Computed values

Cr<sub>2</sub>V (Cmcm), (010) slab, slab thickness = 18.2 Å; DFT-r2SCAN; work function: 4.90 eV
RhLa<sub>2</sub> (R-3m), (11-20) slab, slab thickness = 4.2 Å; DFT-HSE06; work function: 2.80 eV
SnAgY (P6<sub>3</sub>mc), (10-10) slab, slab thickness = 8.1 Å; DFT-PBEsol; work function: 4.57 eV
Al<sub>3</sub>ZnBa, (100) film, ~13 Å thick, outermost Zn replaced by Cd; optB88-vdW; work function: 3.76 eV
Ga<sub>2</sub>CuTi<sub>6</sub> (P-62m), (10-10) slab, slab thickness = 18.8 Å; DFT-HSE06; work function: 4.03 eV
SnGaCu<sub>2</sub>La (P4/nmm), (100) slab, slab thickness = 8.7 Å; r2SCAN+SOC (remark: doubtful: the cells may differ in a second way, such as a distortion that only some of them made, so their differences needn't come from the stated change); work function: 4.03 eV
La3NTeSe (P21/m), (010) surface, 6.3 Å film; optB88-vdW; work function: 3.00 eV
Al<sub>5</sub>Se<sub>8</sub>, (001) film, ~10 Å thick, outermost Se replaced by S; DFT-HSE06; work function: 5.79 eV
9R Li, (0001) slab, slab thickness = 7.4 Å; DFT-HSE06 (remark: doubtful); work function: 3.26 eV [expt.: Li (Im-3m): work function = 2.93 eV]
Ru2ZnAl3 (P4/mmm), (101) surface, 11.7 Å film; r2SCAN-L; work function: 3.85 eV
Ni<sub>2</sub>PdP (Cmcm), (001) slab, slab thickness = 9.7 Å; r2SCAN+rVV10; work function: 4.27 eV
LiNbFeSn (F-43m), (110) surface, 4.3 Å film; DFT-PBEsol; work function: 3.62 eV